{"compound": "SrAu2Al2", "space_group": "I4/mmm, #139", "system": "element: Au", "method": "PBEsol, harmonic", "lowest optical phonon at Γ (negative if imaginary) by PBEsol [cm⁻¹]": 71, "highest phonon at Γ without the LO shift by PBEsol [cm⁻¹]": 280, "lowest phonon among the waves that double the cell (negative if imaginary) by PBEsol [cm⁻¹]": 46, "most imaginary phonon (negative, or 0 if there is none) by PBEsol [cm⁻¹]": 0, "top of the phonon spectrum by PBEsol [cm⁻¹]": 297, "mean phonon frequency by PBEsol [cm⁻¹]": 150}
{"compound": "Co2CrO6", "space_group": "C2/m, #12", "method": "PBEsol, harmonic", "lowest optical phonon at Γ (negative if imaginary) by PBEsol [cm⁻¹]": 148, "highest phonon at Γ without the LO shift by PBEsol [cm⁻¹]": 732, "lowest phonon among the waves that double the cell (negative if imaginary) by PBEsol [cm⁻¹]": 71, "most imaginary phonon (negative, or 0 if there is none) by PBEsol [cm⁻¹]": 0, "top of the phonon spectrum by PBEsol [cm⁻¹]": 735, "mean phonon frequency by PBEsol [cm⁻¹]": 432}
{"compound": "BaNbO3F", "space_group": "Cmc2_1, #36", "method": "PBEsol, harmonic", "lowest optical phonon at Γ (negative if imaginary) by PBEsol [cm⁻¹]": 55, "highest phonon at Γ without the LO shift by PBEsol [cm⁻¹]": 829, "lowest phonon among the waves that double the cell (negative if imaginary) by PBEsol [cm⁻¹]": 32, "most imaginary phonon (negative, or 0 if there is none) by PBEsol [cm⁻¹]": 0, "top of the phonon spectrum by PBEsol [cm⁻¹]": 855, "mean phonon frequency by PBEsol [cm⁻¹]": 306}
{"compound": "Li2LaIn", "space_group": "Fm-3m, #225", "method": "PBEsol, harmonic", "lowest optical phonon at Γ (negative if imaginary) by PBEsol [cm⁻¹]": 94, "highest phonon at Γ without the LO shift by PBEsol [cm⁻¹]": 320, "lowest phonon among the waves that double the cell (negative if imaginary) by PBEsol [cm⁻¹]": 45, "most imaginary phonon (negative, or 0 if there is none) by PBEsol [cm⁻¹]": 0, "top of the phonon spectrum by PBEsol [cm⁻¹]": 325, "mean phonon frequency by PBEsol [cm⁻¹]": 195}
{"compound": "Li2BaZn2", "space_group": "R-3m, #166", "system": "element: Ba", "method": "PBEsol, harmonic", "lowest optical phonon at Γ (negative if imaginary) by PBEsol [cm⁻¹]": 24, "highest phonon at Γ without the LO shift by PBEsol [cm⁻¹]": 391, "lowest phonon among the waves that double the cell (negative if imaginary) by PBEsol [cm⁻¹]": 10, "most imaginary phonon (negative, or 0 if there is none) by PBEsol [cm⁻¹]": 0, "top of the phonon spectrum by PBEsol [cm⁻¹]": 397, "mean phonon frequency by PBEsol [cm⁻¹]": 173}
{"compound": "ScRu2Sb", "space_group": "Fm-3m, #225", "system": "element: Sb", "method": "PBEsol, harmonic", "lowest optical phonon at Γ (negative if imaginary) by PBEsol [cm⁻¹]": 188, "highest phonon at Γ without the LO shift by PBEsol [cm⁻¹]": 262, "lowest phonon among the waves that double the cell (negative if imaginary) by PBEsol [cm⁻¹]": 128, "most imaginary phonon (negative, or 0 if there is none) by PBEsol [cm⁻¹]": 0, "top of the phonon spectrum by PBEsol [cm⁻¹]": 312, "mean phonon frequency by PBEsol [cm⁻¹]": 192}
{"compound": "ZnThN2", "space_group": "R-3m, #166", "method": "PBEsol, harmonic", "lowest optical phonon at Γ (negative if imaginary) by PBEsol [cm⁻¹]": 104, "highest phonon at Γ without the LO shift by PBEsol [cm⁻¹]": 732, "lowest phonon among the waves that double the cell (negative if imaginary) by PBEsol [cm⁻¹]": 26, "most imaginary phonon (negative, or 0 if there is none) by PBEsol [cm⁻¹]": 0, "top of the phonon spectrum by PBEsol [cm⁻¹]": 813, "mean phonon frequency by PBEsol [cm⁻¹]": 297}
{"compound": "CuBO2", "space_group": "I-42d", "method": "PBEsol, harmonic", "lowest optical phonon at Γ (negative if imaginary) by PBEsol [cm⁻¹]": 104, "highest phonon at Γ without the LO shift by PBEsol [cm⁻¹]": 915, "lowest phonon among the waves that double the cell (negative if imaginary) by PBEsol [cm⁻¹]": 82, "most imaginary phonon (negative, or 0 if there is none) by PBEsol [cm⁻¹]": 0, "top of the phonon spectrum by PBEsol [cm⁻¹]": 1040, "mean phonon frequency by PBEsol [cm⁻¹]": 490}
{"compound": "NaCl-type thorium monosulfide", "system": "element: Th", "method": "PBEsol, harmonic", "lowest optical phonon at Γ (negative if imaginary) by PBEsol [cm⁻¹]": 293, "highest phonon at Γ without the LO shift by PBEsol [cm⁻¹]": 293, "lowest phonon among the waves that double the cell (negative if imaginary) by PBEsol [cm⁻¹]": 71, "most imaginary phonon (negative, or 0 if there is none) by PBEsol [cm⁻¹]": 0, "top of the phonon spectrum by PBEsol [cm⁻¹]": 318, "mean phonon frequency by PBEsol [cm⁻¹]": 194}
{"compound": "Ni4H3", "space_group": "I-42m, #121", "system": "element: H", "method": "PBEsol, harmonic", "lowest optical phonon at Γ (negative if imaginary) by PBEsol [cm⁻¹]": 123, "highest phonon at Γ without the LO shift by PBEsol [cm⁻¹]": 1548, "lowest phonon among the waves that double the cell (negative if imaginary) by PBEsol [cm⁻¹]": 58, "most imaginary phonon (negative, or 0 if there is none) by PBEsol [cm⁻¹]": 0, "top of the phonon spectrum by PBEsol [cm⁻¹]": 1548, "mean phonon frequency by PBEsol [cm⁻¹]": 635}
{"compound": "K2LiS", "space_group": "P4/nmm, #129", "method": "PBEsol, harmonic", "lowest optical phonon at Γ (negative if imaginary) by PBEsol [cm⁻¹]": -26, "highest phonon at Γ without the LO shift by PBEsol [cm⁻¹]": 405, "lowest phonon among the waves that double the cell (negative if imaginary) by PBEsol [cm⁻¹]": -16, "most imaginary phonon (negative, or 0 if there is none) by PBEsol [cm⁻¹]": -26, "top of the phonon spectrum by PBEsol [cm⁻¹]": 405}
{"compound": "PdBeSi3", "space_group": "P-4m2, #115", "method": "PBEsol, harmonic", "lowest optical phonon at Γ (negative if imaginary) by PBEsol [cm⁻¹]": 59, "highest phonon at Γ without the LO shift by PBEsol [cm⁻¹]": 456, "lowest phonon among the waves that double the cell (negative if imaginary) by PBEsol [cm⁻¹]": -121, "most imaginary phonon (negative, or 0 if there is none) by PBEsol [cm⁻¹]": -121, "top of the phonon spectrum by PBEsol [cm⁻¹]": 495}
{"compound": "Mg3Rh4As", "space_group": "Im-3m, #229", "system": "element: As", "method": "PBEsol, harmonic", "lowest optical phonon at Γ (negative if imaginary) by PBEsol [cm⁻¹]": 40, "highest phonon at Γ without the LO shift by PBEsol [cm⁻¹]": 360, "lowest phonon among the waves that double the cell (negative if imaginary) by PBEsol [cm⁻¹]": 77, "most imaginary phonon (negative, or 0 if there is none) by PBEsol [cm⁻¹]": 0, "top of the phonon spectrum by PBEsol [cm⁻¹]": 370, "mean phonon frequency by PBEsol [cm⁻¹]": 206}
{"compound": "NbTcTe", "space_group": "F-43m, #216", "system": "element: Te", "method": "PBEsol, harmonic", "lowest optical phonon at Γ (negative if imaginary) by PBEsol [cm⁻¹]": 177, "highest phonon at Γ without the LO shift by PBEsol [cm⁻¹]": 228, "lowest phonon among the waves that double the cell (negative if imaginary) by PBEsol [cm⁻¹]": 103, "most imaginary phonon (negative, or 0 if there is none) by PBEsol [cm⁻¹]": 0, "top of the phonon spectrum by PBEsol [cm⁻¹]": 269, "mean phonon frequency by PBEsol [cm⁻¹]": 180}
{"compound": "PtCdIn", "space_group": "F-43m, #216", "method": "PBEsol, harmonic", "lowest optical phonon at Γ (negative if imaginary) by PBEsol [cm⁻¹]": 132, "highest phonon at Γ without the LO shift by PBEsol [cm⁻¹]": 142, "lowest phonon among the waves that double the cell (negative if imaginary) by PBEsol [cm⁻¹]": 47, "most imaginary phonon (negative, or 0 if there is none) by PBEsol [cm⁻¹]": 0, "top of the phonon spectrum by PBEsol [cm⁻¹]": 166, "mean phonon frequency by PBEsol [cm⁻¹]": 110}
{"compound": "PbMgTeO6", "space_group": "P312, #149", "system": "element: Te", "method": "PBEsol, harmonic", "lowest optical phonon at Γ (negative if imaginary) by PBEsol [cm⁻¹]": 109, "highest phonon at Γ without the LO shift by PBEsol [cm⁻¹]": 667, "lowest phonon among the waves that double the cell (negative if imaginary) by PBEsol [cm⁻¹]": 67, "most imaginary phonon (negative, or 0 if there is none) by PBEsol [cm⁻¹]": 0, "top of the phonon spectrum by PBEsol [cm⁻¹]": 688, "mean phonon frequency by PBEsol [cm⁻¹]": 365}
{"compound": "TaBe2B2", "space_group": "I4/mmm, #139", "method": "PBEsol, harmonic", "lowest optical phonon at Γ (negative if imaginary) by PBEsol [cm⁻¹]": 339, "highest phonon at Γ without the LO shift by PBEsol [cm⁻¹]": 829, "lowest phonon among the waves that double the cell (negative if imaginary) by PBEsol [cm⁻¹]": 111, "most imaginary phonon (negative, or 0 if there is none) by PBEsol [cm⁻¹]": 0, "top of the phonon spectrum by PBEsol [cm⁻¹]": 829, "mean phonon frequency by PBEsol [cm⁻¹]": 480}
{"compound": "MoBeGe", "space_group": "Cmcm, #63", "system": "element: Ge", "method": "PBEsol, harmonic", "lowest optical phonon at Γ (negative if imaginary) by PBEsol [cm⁻¹]": 157, "highest phonon at Γ without the LO shift by PBEsol [cm⁻¹]": 836, "lowest phonon among the waves that double the cell (negative if imaginary) by PBEsol [cm⁻¹]": 92, "most imaginary phonon (negative, or 0 if there is none) by PBEsol [cm⁻¹]": 0, "top of the phonon spectrum by PBEsol [cm⁻¹]": 838, "mean phonon frequency by PBEsol [cm⁻¹]": 325}
{"compound": "La3CuCl3", "space_group": "Pm-3m", "method": "PBEsol, harmonic", "lowest optical phonon at Γ (negative if imaginary) by PBEsol [cm⁻¹]": 55, "highest phonon at Γ without the LO shift by PBEsol [cm⁻¹]": 209, "lowest phonon among the waves that double the cell (negative if imaginary) by PBEsol [cm⁻¹]": 38, "most imaginary phonon (negative, or 0 if there is none) by PBEsol [cm⁻¹]": 0, "top of the phonon spectrum by PBEsol [cm⁻¹]": 218, "mean phonon frequency by PBEsol [cm⁻¹]": 121}
{"compound": "half-Heusler ScAuSn", "space_group": "F-43m, #216", "system": "element: Au", "method": "PBEsol, harmonic", "lowest optical phonon at Γ (negative if imaginary) by PBEsol [cm⁻¹]": 153, "highest phonon at Γ without the LO shift by PBEsol [cm⁻¹]": 207, "lowest phonon among the waves that double the cell (negative if imaginary) by PBEsol [cm⁻¹]": 64, "most imaginary phonon (negative, or 0 if there is none) by PBEsol [cm⁻¹]": 0, "top of the phonon spectrum by PBEsol [cm⁻¹]": 243, "mean phonon frequency by PBEsol [cm⁻¹]": 147}
{"compound": "Cs3AgO", "space_group": "P6_3/mmc, #194", "system": "element: Ag", "method": "PBEsol, harmonic", "lowest optical phonon at Γ (negative if imaginary) by PBEsol [cm⁻¹]": 21, "highest phonon at Γ without the LO shift by PBEsol [cm⁻¹]": 311, "lowest phonon among the waves that double the cell (negative if imaginary) by PBEsol [cm⁻¹]": 9, "most imaginary phonon (negative, or 0 if there is none) by PBEsol [cm⁻¹]": 0, "top of the phonon spectrum by PBEsol [cm⁻¹]": 311, "mean phonon frequency by PBEsol [cm⁻¹]": 84}
{"compound": "Pd5AlP", "space_group": "P4/mmm, #123", "method": "PBEsol, harmonic", "lowest optical phonon at Γ (negative if imaginary) by PBEsol [cm⁻¹]": 89, "highest phonon at Γ without the LO shift by PBEsol [cm⁻¹]": 354, "lowest phonon among the waves that double the cell (negative if imaginary) by PBEsol [cm⁻¹]": 25, "most imaginary phonon (negative, or 0 if there is none) by PBEsol [cm⁻¹]": 0, "top of the phonon spectrum by PBEsol [cm⁻¹]": 358, "mean phonon frequency by PBEsol [cm⁻¹]": 183}
{"compound": "rhombohedral cadmium uranate", "method": "PBEsol, harmonic", "lowest optical phonon at Γ (negative if imaginary) by PBEsol [cm⁻¹]": 90, "highest phonon at Γ without the LO shift by PBEsol [cm⁻¹]": 643, "lowest phonon among the waves that double the cell (negative if imaginary) by PBEsol [cm⁻¹]": 53, "most imaginary phonon (negative, or 0 if there is none) by PBEsol [cm⁻¹]": 0, "top of the phonon spectrum by PBEsol [cm⁻¹]": 692, "mean phonon frequency by PBEsol [cm⁻¹]": 296}
{"compound": "CsKLiGaF6", "space_group": "F-43m, #216", "method": "PBEsol, harmonic", "lowest optical phonon at Γ (negative if imaginary) by PBEsol [cm⁻¹]": 93, "highest phonon at Γ without the LO shift by PBEsol [cm⁻¹]": 481, "lowest phonon among the waves that double the cell (negative if imaginary) by PBEsol [cm⁻¹]": -35, "most imaginary phonon (negative, or 0 if there is none) by PBEsol [cm⁻¹]": -41, "top of the phonon spectrum by PBEsol [cm⁻¹]": 482}
{"compound": "NaTlI2", "space_group": "I4/mcm, #140", "system": "element: Tl", "method": "PBEsol, harmonic", "lowest optical phonon at Γ (negative if imaginary) by PBEsol [cm⁻¹]": 25, "highest phonon at Γ without the LO shift by PBEsol [cm⁻¹]": 156, "lowest phonon among the waves that double the cell (negative if imaginary) by PBEsol [cm⁻¹]": 6, "most imaginary phonon (negative, or 0 if there is none) by PBEsol [cm⁻¹]": 0, "top of the phonon spectrum by PBEsol [cm⁻¹]": 171, "mean phonon frequency by PBEsol [cm⁻¹]": 67}
{"compound": "zirconium monogermanide", "space_group": "Cmcm, #63", "system": "element: Ge", "method": "PBEsol, harmonic", "lowest optical phonon at Γ (negative if imaginary) by PBEsol [cm⁻¹]": 42, "highest phonon at Γ without the LO shift by PBEsol [cm⁻¹]": 261, "lowest phonon among the waves that double the cell (negative if imaginary) by PBEsol [cm⁻¹]": 24, "most imaginary phonon (negative, or 0 if there is none) by PBEsol [cm⁻¹]": 0, "top of the phonon spectrum by PBEsol [cm⁻¹]": 262, "mean phonon frequency by PBEsol [cm⁻¹]": 176}
{"compound": "CaBe3Zn", "space_group": "I4mm, #107", "method": "PBEsol, harmonic", "lowest optical phonon at Γ (negative if imaginary) by PBEsol [cm⁻¹]": 105, "highest phonon at Γ without the LO shift by PBEsol [cm⁻¹]": 571, "lowest phonon among the waves that double the cell (negative if imaginary) by PBEsol [cm⁻¹]": -131, "most imaginary phonon (negative, or 0 if there is none) by PBEsol [cm⁻¹]": -131, "top of the phonon spectrum by PBEsol [cm⁻¹]": 576}
{"compound": "TiNb3", "space_group": "Cmcm, #63", "method": "PBEsol, harmonic", "lowest optical phonon at Γ (negative if imaginary) by PBEsol [cm⁻¹]": 110, "highest phonon at Γ without the LO shift by PBEsol [cm⁻¹]": 234, "lowest phonon among the waves that double the cell (negative if imaginary) by PBEsol [cm⁻¹]": 56, "most imaginary phonon (negative, or 0 if there is none) by PBEsol [cm⁻¹]": 0, "top of the phonon spectrum by PBEsol [cm⁻¹]": 234, "mean phonon frequency by PBEsol [cm⁻¹]": 149}
{"compound": "CaMgZr2N4", "space_group": "R-3m, #166", "method": "PBEsol, harmonic", "lowest optical phonon at Γ (negative if imaginary) by PBEsol [cm⁻¹]": 87, "highest phonon at Γ without the LO shift by PBEsol [cm⁻¹]": 631, "lowest phonon among the waves that double the cell (negative if imaginary) by PBEsol [cm⁻¹]": 58, "most imaginary phonon (negative, or 0 if there is none) by PBEsol [cm⁻¹]": 0, "top of the phonon spectrum by PBEsol [cm⁻¹]": 631, "mean phonon frequency by PBEsol [cm⁻¹]": 348}
{"compound": "tetragonal germania", "method": "PBEsol, harmonic", "lowest optical phonon at Γ (negative if imaginary) by PBEsol [cm⁻¹]": 148, "highest phonon at Γ without the LO shift by PBEsol [cm⁻¹]": 817, "lowest phonon among the waves that double the cell (negative if imaginary) by PBEsol [cm⁻¹]": 127, "most imaginary phonon (negative, or 0 if there is none) by PBEsol [cm⁻¹]": 0, "top of the phonon spectrum by PBEsol [cm⁻¹]": 817, "mean phonon frequency by PBEsol [cm⁻¹]": 434, "expt.": "highest zone-centre phonon = 873 cm⁻¹ (rutile-type, 300 K, micro-Raman spectroscopy)"}
{"compound": "NaAlSeS", "space_group": "Ima2, #46", "system": "element: Na", "method": "PBEsol, harmonic", "lowest optical phonon at Γ (negative if imaginary) by PBEsol [cm⁻¹]": 43, "highest phonon at Γ without the LO shift by PBEsol [cm⁻¹]": 460, "lowest phonon among the waves that double the cell (negative if imaginary) by PBEsol [cm⁻¹]": 38, "most imaginary phonon (negative, or 0 if there is none) by PBEsol [cm⁻¹]": 0, "top of the phonon spectrum by PBEsol [cm⁻¹]": 485, "mean phonon frequency by PBEsol [cm⁻¹]": 196}
{"compound": "Sc3AlBr3", "space_group": "Pm-3m, #221", "system": "element: Sc", "method": "PBEsol, harmonic", "lowest optical phonon at Γ (negative if imaginary) by PBEsol [cm⁻¹]": 68, "highest phonon at Γ without the LO shift by PBEsol [cm⁻¹]": 339, "lowest phonon among the waves that double the cell (negative if imaginary) by PBEsol [cm⁻¹]": 42, "most imaginary phonon (negative, or 0 if there is none) by PBEsol [cm⁻¹]": 0, "top of the phonon spectrum by PBEsol [cm⁻¹]": 347, "mean phonon frequency by PBEsol [cm⁻¹]": 165}